Calculations on BiFeO4 [P2/c] with r2SCAN+U yield a calculated band gap of 0.56 eV. Calculations on Fr2SbH [#62] with HSE06 hybrid DFT yield a calculated band gap of 1.25 eV. Calculations on InGa3N4 [#8] with HSE06 hybrid DFT yield a calculated band gap of 2.28 eV. In experiments on InGa3N4 (alloy, P63mc), the band gap is 2.55 eV (film, 105 nm, 295 K, optical transmission). With HSE06 hybrid DFT, we obtain for defect chalcopyrite zinc selenogallate a calculated band gap of 2.49 eV. Experimentally, ZnGa2Se4 (I-4) has a band gap of 2.2 eV (defect chalcopyrite, 298 K, approximate). With r2SCAN meta-GGA, we obtain for Zr2Mo2Si [#129] a calculated band gap of 0.00 eV. With r2SCAN+rVV10, we obtain for HgNiSe2 [#1] a calculated band gap of 0.00 eV. Calculations on In2AlN2 [#4] (no spin) with r2SCAN meta-GGA yield a calculated band gap of 0.00 eV. Calculations on Mg2BeO3 [#189] with r2SCAN meta-GGA yield a calculated band gap of 4.57 eV. Calculations on Sc3RhO6 [R3] with HSE06 hybrid DFT yield a calculated band gap of 3.86 eV. Calculations on Nb2HgZn2Al2Si2 [#38] with r2SCAN meta-GGA yield a calculated band gap of 0.00 eV. Calculations on VSb2O4 [P42/mbc] with HSE06 hybrid DFT yield a calculated band gap of 0.00 eV. With r2SCAN meta-GGA, we obtain for aluminium arsenate [#113] a calculated band gap of 2.20 eV. Calculations on Mg2Mn2VO5 [#71] with r2SCAN+U yield a calculated band gap of 2.09 eV. Calculations on NaLiS [#129] with r2SCANh yield a calculated band gap of 4.47 eV. With r2SCANh, we obtain for Zn7Fe2O10 [R3m] a calculated band gap of 2.57 eV. With HSE06 hybrid DFT, we obtain for bismuth diselenide [#12] a calculated band gap of 1.43 eV. With r2SCAN meta-GGA, we obtain for Ni2VSb [#194] a calculated band gap of 0.00 eV. Calculations on MgAgGa3Bi4 [P-43m] with r2SCAN+rVV10 yield a calculated band gap of 0.00 eV. With HSE06 hybrid DFT, we obtain for SrLa2Al2VO9 [#139] a calculated band gap of 0.99 eV. Calculations on GaZrSbSe5 [#12] (no spin) with r2SCAN+rVV10 yield a calculated band gap of 0.75 eV. With r2SCAN+U, we obtain for CsFe2O4 [#182] a calculated band gap of 0.30 eV. With HSE06 hybrid DFT, we obtain for chlorine cyanide [#59] a calculated band gap of 7.14 eV. Calculations on CoTi2WN5 [#156] with r2SCAN meta-GGA yield a calculated band gap of 0.00 eV. With r2SCAN meta-GGA, we obtain for TaRhZn [#107] a calculated band gap of 0.00 eV. Calculations on Pd3C2 [#162] with r2SCAN meta-GGA yield a calculated band gap of 0.00 eV. With r2SCAN meta-GGA, we obtain for Ba3RhSe5 [#2] a calculated band gap of 0.00 eV. Calculations on Sr3Co2O6 [Cmce] with r2SCAN+U yield a calculated band gap of 1.60 eV. With HSE06 hybrid DFT, we obtain for Cs4CuGaTe4 [#23] a calculated band gap of 2.37 eV. Calculations on Ti3MnC2 [#194] with r2SCAN meta-GGA yield a calculated band gap of 0.00 eV. Calculations on Sr2ZnGeS5 [#29] with r2SCAN meta-GGA yield a calculated band gap of 2.50 eV. With HSE06 hybrid DFT, we obtain for chalcopyrite magnesium silicon arsenide [#122] a calculated band gap of 1.81 eV. When it is measured, the band gap is 1.83 eV. With HSE06 hybrid DFT, we obtain for LiAgFeNbO5 [#29] a calculated band gap of 2.89 eV.